According to HSE06 hybrid DFT, magnesium niobate (MgNb2O6) (C2/m) has a computed smallest direct gap of 5.508 eV. Experiment gives MgNb2O6 (Pbcn) an optical gap of 4.2 eV (single crystal, 15 K, optical absorption edge).
At the GGA-PBEsol level, intermetallic TaMo3Au2 (Amm2) shows a heat of formation of 0.1 eV/atom.
At the r2SCAN meta-GGA level, NiPtAg2O4 (nickel platinum silver oxide) (P2/m) ([010] axis strained uniaxially by +3%) shows an E_strained − E_unstrained of 7.553 meV/atom and a tension-positive uniaxial stress of 6.235 GPa.
At the optB88-vdW level, Al2GaB2As5 (R3m) shows a computed electronic band gap of 0.2 eV.
According to DD-r2SCANH, Cd2MgSbClI2 (Pm) has a computed electronic band gap of 2.1 eV.
According to GGA-PBEsol, Ga4NAs2Sb (I-42m) has an elastic constant C33 of 116.3 GPa, an elastic constant C44 of 61.95 GPa, a ν (Hill average) of 0.261, a speed of sound (longitudinal, polycrystalline) of 4.963 km s⁻¹, a speed of sound (shear waves, polycrystal) of 2.824 km s⁻¹ and a θ_D from the mean sound velocity of 342.8 K.
At the GGA-PBEsol level, CdSiPBi (I212121) ([010] axis strained uniaxially by +2.4%) shows a volume per atom of 26 Å3/atom.
At the rVV10 level, Sb2SnSe5 (P1) ((001) in-plane biaxial strain of -2.4%) shows a wavenumber of the lowest-lying optical phonon at the Brillouin zone centre (negative if imaginary) of 35.22 cm⁻¹.
At the BLYP level, intermetallic Ta7Pt (I4/mmm) ([100] axis strained uniaxially by -0.5%) shows a DOS within ~0.2 eV of E_F of 0.742 states/eV per atom, an E_strained − E_unstrained of 0.259 meV/atom and a tension-positive uniaxial stress of -0.909 GPa.
According to SOGGA, Cu3GeS4 (I-42m) (lattice fixed to that of Ag3GeS4) has a DOS within ~0.2 eV of E_F of 0.733 states/eV per atom.
At the DFT-LDA level, V2K2Br5Cl (Amm2) (lattice fixed to that of Rb2V2Br5Cl) shows a computed electronic band gap of 0.2 eV.
According to r2SCAN meta-GGA, LaRhP (lanthanum rhodium phosphide) (I41md) has a wavenumber of the lowest-lying optical phonon at the Brillouin zone centre (negative if imaginary) of 83.40 cm⁻¹.
According to GGA-PBEsol, blue gold (In2Au) ([111] axis strained uniaxially by +1.6%) (remark: doubtful) has an E_strained − E_unstrained of 0.454 meV/atom.
According to evGW0@r2SCAN, CdMg2Te3 (Cc) has a computed electronic band gap of 3.2 eV.
At the PET-MAD-S 1.6 (machine-learned potential) level, CaAuAgSiGe (C2221) shows a bulk modulus B of 84 GPa.
At the SOGGA level, BaSrCu3O5 (barium strontium copper oxide) (Amm2) shows a DOS within ~0.4 eV of E_F of 0.286 states/eV per atom.
At the r2SCAN meta-GGA level, Heusler Co2TiGe shows a volume per atom of 12 Å3/atom.
According to OFR2, Pb3Ge2Si (P3m1) has a DOS within ~0.2 eV of E_F of 0.131 states/eV per atom.
According to HSE06 hybrid DFT, SnInAgTe2Se2 (P1) has a computed electronic band gap of 1.4 eV.
At the BEEF-vdW level, YVS4 (P-1) shows a volume per atom of 27 Å3/atom.
According to GGA-PBEsol, silver(II) sulfate (AgSO4) (P-1) has a wavenumber of the lowest-lying optical phonon at the Brillouin zone centre (negative if imaginary) of 65.70 cm⁻¹.
At the SCAN level, ordered AlAs0.5Sb0.5 (Pmn21) shows an average electron effective mass of 0.34 m_0.
According to GGA-PBEsol, LuGaO3 (R32) has an elastic constant C13 of 126.1 GPa, an elastic constant C33 of 242.6 GPa, an elastic constant C44 of 66.46 GPa, a ν (Hill average) of 0.326, a speed of sound (longitudinal, polycrystalline) of 5.770 km s⁻¹ and a speed of sound (shear waves, polycrystal) of 2.929 km s⁻¹.
At the GGA-PBEsol level, ZrNiGe2 (zirconium nickel germanide) (P4/nmm) shows a DOS within ~0.2 eV of E_F of 0.639 states/eV per atom, a G_H of 78.53 GPa, a VRH-averaged elastic modulus E of 197.2 GPa, an elastic constant C11 of 223.8 GPa, an elastic constant C12 of 84.81 GPa and an elastic constant C13 of 100.2 GPa.
At the r2SCAN meta-GGA level, Ti6C5 (titanium carbide) (C2/m) shows a DOS within ~0.4 eV of E_F of 0.281 states/eV per atom.
According to PET-OMAD-S (machine-learned potential), intermetallic CuAg3 (Pm-3m) has a heat of formation of 0.1 eV/atom.
According to r2SCAN meta-GGA, Sc3InO (scandium indium oxide) (Pm-3m) (remark: without LO-TO splitting) has a highest Γ-point phonon frequency of 451 cm⁻¹.
At the r2SCAN meta-GGA level, HfZrSi (P63/mmc) shows a (ρλ)_c of 20.25 10⁻¹⁶ Ω m².
According to PET-MAD-S 1.6 (machine-learned potential), Ge4SSeTe2 (R-3m) (under an applied pressure of 1.5 GPa) has a wavenumber of the lowest-lying optical phonon at the Brillouin zone centre (negative if imaginary) of -118.5 cm⁻¹.
At the r2SCAN meta-GGA level, Zn2Li2RbCsS4 (C2) shows a ⟨ε_∞⟩ of 4.119 and a directionally averaged long-wavelength refractive index of 2.030.
At the r2SCAN meta-GGA level, intermetallic Pd4Au3Al (I4/mmm) shows a volume per atom of 16 Å3/atom.
At the r2SCAN+D3(BJ) level, Ba5V4O15 (barium vanadium oxide) (P-3m1) shows a wavenumber of the lowest-lying optical phonon at the Brillouin zone centre (negative if imaginary) of -325.2 cm⁻¹, a ⟨ε_∞⟩ of 5.673 and a directionally averaged long-wavelength refractive index of 2.382.